First-principles data

Calculations on MgTiO3 (I4/mcm) with LDA yield a formation energy from the elements of -3.13 eV per atom. Experimentally, MgTiO3 (R-3) has a formation enthalpy of -1570 kJ/mol, or -3.26 eV/atom (298 K, Kubaschewski's thermochemical tables).
Calculations on AlSb (Cmcm) with PBE (remark: doubtful: it includes the strain energy of another functional's geometry) yield a formation energy from the elements of 0.02 eV per atom. As measured, AlSb (F-43m) has a formation enthalpy of -50.4 kJ/mol.